tetragonal ordered Zr₀.₅Hf₀.₅N (P4/mmm, tetragonal), neutral nitrogen vacancy defect (Vac_N) (next to 4 Hf and 2 Zr), 32-atom cell, μi = μi(pure element)
functional: PBE
remark: doubtful: it includes the strain energy of another functional's geometry
E_form: 3.15 eV

trigonal AuCuSnBi (P3m1, trigonal), indium-on-tin substitution (In_Sn), 1/9 substitution
functional: PBE
a-axis lattice constant: 4.443 Å
c-axis lattice parameter: 5.363 Å
mean dopant-site bond length (CN = 6): 2.885 Å
change in average atomic volume: -0.103 %

ε-FeSi (P2₁3, cubic), cobalt-on-iron substitution (Co_Fe), 1/16 substitution
functional: r2SCAN
remark: doubtful: the moment doesn't fit the electron count, so bands are partly filled on this k-mesh
total magnetization of the cell: 15.96 Bohr magnetons
largest atomic spin magnetic moment: 1.390 Bohr magnetons

rhombohedral C (R-3m, rhombohedral), ultrathin sheet, thickness of 5 layers
functional: r2SCAN
remark: doubtful
electron work function: 4.32 eV
measured: C (graphene, P63/mmc): work function = 4.6 eV (monolayer)

rhombohedral CdGePAs (11-20) (R3m, rhombohedral), 4.1 Å thick
functional: r2SCAN
electron affinity (EA): 4.36 eV

trigonal LaYScTl₉ (P3m1, trigonal)
functional: PW91
N(E) within ~0.4 eV of EF: 0.543 states/eV per atom

rock salt ScN (110) (Fm-3m, cubic), 9.6 Å thick
functional: PBE
mean nearest-neighbour distance: 2.124 Å
film thickness t from the outermost nuclear positions: 7.761 Å
shortest interatomic distance: 2.099 Å

cubic perovskite CsCdF₃ (Pm-3m, cubic), oxygen-on-fluorine substitution (O_F), 16.7% O doping
functional: PBEsol
calculated widest band gap in the vicinity of the Fermi level: 2.423 eV
calculated electronic gap between occupied and empty levels: 0.000 eV

beta-GaSe (P63/mmc), sheet, 1 layer
functional: MS2
ionisation energy: 6.09 eV
measured: GaSe (P-6m2): ionisation energy = 5.4 eV (ultraviolet photoemission in ultrahigh vacuum)

Ga₂Cu, (110)-oriented film, ~10 Å thick, outermost Ga replaced by Pt
functional: PBEsol
electron work function: 5.09 eV

orthorhombic MgTa₂O₆ (110) (Pmn2₁, orthorhombic), 8.9 Å thick
functional: HSE06@PBE
calculated bandgap energy: 4.94 eV
measured: bulk MgTa2O6 (P42/mnm): band gap = 4.28 eV (absorption edge in optical transmission)

monoclinic ZrSnSi₂O₈ (Cm, monoclinic)
functional: PBE
ΔHf: -2.52 eV per atom

orthorhombic Mg₂Cd (001) (Cmcm, orthorhombic), 5.0 Å thick
functional: PBE
calculated bandgap energy: 0.00 eV

TiSiO4 (P2)
functional: MACE-MPA-0+D3(BJ) (machine-learned potential)
V/N: 15.0 Å³/atom

orthorhombic MgScB₄ (Pmmm, orthorhombic), neutral boron vacancy defect (Vac_B) (site 2 of 2), 24-atom cell, μi = μi(pure element)
functional: SevenNet-l3i5 (machine-learned potential)
E_form: 2.08 eV

hexagonal WAsBr (P6₃mc, hexagonal), ultrathin sheet, thickness of 2 layers
functional: r2SCAN+D3(BJ)
remark: doubtful
electron work function: 6.04 eV

Co3Ir (P63/mmc)
functional: PBEsol
N(E) within ~0.2 eV of EF: 1.263 states/eV per atom
spin polarization near the Fermi level: -1.47 %
largest atomic spin magnetic moment: 1.524 Bohr magnetons

cubic CdSe (110) (F-43m, cubic), 6.6 Å thick
functional: PBEsol
ionisation energy: 5.62 eV
measured: CdSe (phase not stated): ionisation energy = 6.62 eV (single crystal, (110) face, 1x1 surface)

GeSe2 (P-3m1), Al substituting for Ge, 1 in 9
functional: r2SCAN+rVV10
remark: doubtful: it includes the strain energy of another functional's geometry
substitution energy: -1.40 eV

VTaC2 (I41/amd)
functional: PBE
N(E) within ~0.4 eV of EF: 0.510 states/eV per atom

Heusler MnCo₂Si, neutral cobalt vacancy defect (Vac_Co), 32-atom simulation cell
functional: r2SCAN
N(E) within ~0.4 eV of EF: 0.314 states/eV per atom
spin polarization near the Fermi level: 83.22 %
total magnetization of the cell: 37 Bohr magnetons
largest atomic spin magnetic moment: 3.101 Bohr magnetons

ThCr2Si2-type SrCo₂P₂ (I4/mmm, tetragonal)
functional: PBE
remark: doubtful: it includes the strain energy of another functional's geometry
ΔHf: -0.84 eV per atom

rhombohedral ordered Cs₀.₅Rb₀.₅Cl₀.₅I₀.₅ (11-20) (R3m, rhombohedral), 5.1 Å thick
functional: HSE06
calculated direct gap Eg,dir: 4.665 eV

trigonal ScAgP₂S₆ (P-31c, trigonal), ultrathin sheet, 1 monolayer
functional: HSE06
calculated direct gap Eg,dir: 3.104 eV

willemite-II Si₃N₄ (I-43d, cubic)
functional: PBE0
calculated widest band gap in the vicinity of the Fermi level: 6.300 eV
calculated electronic gap between occupied and empty levels: 6.300 eV
measured: Si3N4 (amorphous): band gap = 5.0 eV (298 K)

tetragonal Nb₄N₅ (001) (I4/m, tetragonal), 6.4 Å thick
functional: rev-vdW-DF2
N(E) within ~0.2 eV of EF: 0.366 states/eV per atom

monoclinic B₂NAs (010) (C2/m, monoclinic), 3.9 Å thick
functional: PBE
N(E) within ~0.2 eV of EF: 0.197 states/eV per atom

TaVNb2O10 (Pm)
functional: PBE
mixing enthalpy with respect to P2/m TaNbO₅ and P2/m VNbO₅: 2.882 meV atom⁻¹

Zr2Te3Se, sheet
functional: PW91
remark: doubtful: it includes the strain energy of another functional's geometry
E_mix (reference: ZrTe₂ and ZrSe₂ sheets of the same type): 5.542 meV atom⁻¹

hexagonal MgYAg (10-10) (P-62m, hexagonal), 13.1 Å thick
functional: r2SCAN
surface energy σ: 1.23 J m⁻²

MgZnO2 (P4/mmm), neutral Zn vacancy, under +3% of biaxial strain in the (001) plane, 32-atom cell
functional: PBE
mean outward relaxation of the nearest neighbours around the defect: 0.156 Å
largest host-atom relaxation distance: 0.175 Å

monoclinic MgGeO₃ (C2/m, monoclinic)
functional: rigid-ion Morse (force field)
V/N: 11.1 Å³/atom
measured: MgGeO3 (C2/c): volume = 10.88 Å³/atom (293 K, diffraction)